compound & symmetry & functional & volume [Å³/atom] & experimental value \\
\hline
orthorhombic MnNiSi & - & PBE & 12.0 & - \\
YNi3Mn4O12 & Im-3, #204 & r2SCAN & 9.5 & - \\
YFeNiGeSi & Imm2, #44 & r2SCAN & 15.7 & - \\
NaLuO2 & C2/c, #15 & r²SCAN+rVV10 & 12.6 & - \\
MgHf2Ta4Rh4 & R-3m, #166 & PBE & 17.1 & - \\
NbI2Cl2 & Immm, #71 & rev-vdW-DF2 & 29.9 & - \\
ZrSiSb & Pnma, #62 & r2SCAN & 20.6 & - \\
NaMg2B2 & P63/mmc, #194 & r2SCAN & 15.8 & - \\
RbCuC2 & P4/mmm & r2SCAN & 24.9 & volume = 24.47 Å³/atom (diffraction) \\
(SeCl3)(SO3Cl) & P21, #4 & r²SCAN+D4 & 22.2 & - \\
cubic Cs2CuSbCl6 & - & r²SCAN+rVV10 & 27.4 & - \\
Mn4Si3C & P-43m, #215 & r2SCAN & 17.3 & - \\
NbIrBe & Pnma, #62 & r2SCAN & 13.4 & - \\
Na2AuGe & P63/mmc & r2SCAN & 22.1 & - \\
Th3Pt3As4 & I-43d, #220 & r²SCAN+rVV10 & 21.7 & - \\
Cs2KGaAs2 & Ibam, #72 & rev-vdW-DF2 & 34.5 & - \\
Si2BON3 & R32, #155 & r2SCAN & 12.0 & - \\
NbNi8Te2 & P-3, #147 & r²SCAN+rVV10 & 15.6 & - \\
MgB2C2 & P-3m1 & HSE06 & 7.3 & - \\
TlF & Cmcm, #63 & PBE & 26.2 & TlF (Pma2): volume = 21.63 Å³/atom (diffraction) \\
Tl3AlF6 & C2/m, #12 & r2SCAN & 17.2 & - \\
Tl2MgSnS4 & I-42m, #121 & r2SCAN & 25.7 & - \\
CoV2O5F2 & C2/m, #12 & r²SCAN+U & 11.5 & - \\
MoCrReB6 & P3m1 & r2SCAN & 8.7 & - \\